First-principles data

Cd₂Zn₂STe₃ (Pmm2) by Stillinger-Weber (force field) (remark: without LO-TO splitting) => highest Γ-point phonon frequency 395 cm^-1
Ni3Ag2Bi (P-6m2) by r2SCAN (remark: without LO-TO splitting) => highest Γ-point phonon frequency 246 cm^-1
zinc-blende AlAs (F-43m), +1.5% biaxial strain in the (001) plane by r2SCAN (remark: without LO-TO splitting) => highest Γ-point phonon frequency 353 cm^-1; vs lab value: unstrained AlAs (zinc blende, F-43m): highest zone-centre phonon = 363 cm⁻¹ (Raman)
LiSrCuF₆ (P312), +0.75% axial strain in the [11̄00] direction by PBEsol (remark: without LO-TO splitting) => highest Γ-point phonon frequency 495 cm^-1
SnZrCl₆ (R3̄) by SOGGA (remark: without LO-TO splitting) => highest Γ-point phonon frequency 322 cm^-1
Na₂InAlSeS₃ (P1) by PET-OMat-S (machine-learned potential) (remark: without LO-TO splitting) => highest Γ-point phonon frequency 424 cm^-1
HfSnPt₂Se₈ (P2/m), -1.2% axial strain in the [100] direction by rVV10 (remark: without LO-TO splitting) => highest Γ-point phonon frequency 223 cm^-1
Ti2V3Pd (R-3m) by r2SCAN (remark: without LO-TO splitting) => highest Γ-point phonon frequency 369 cm^-1
Ti₂SnN (R3̄m) by PET-OMAD-S (machine-learned potential) (remark: without LO-TO splitting) => highest Γ-point phonon frequency 574 cm^-1
InAl3P2SbAs (Amm2), at 1.5 GPa by PET-MAD-S 1.6 (machine-learned potential) (remark: without LO-TO splitting) => highest Γ-point phonon frequency 400 cm^-1
Ta₂WV (P4/mmm) by PET-OMAD-S (machine-learned potential) (remark: without LO-TO splitting) => highest Γ-point phonon frequency 246 cm^-1
Ta2W4Nb (R-3m) by PBEsol (remark: without LO-TO splitting) => highest Γ-point phonon frequency 245 cm^-1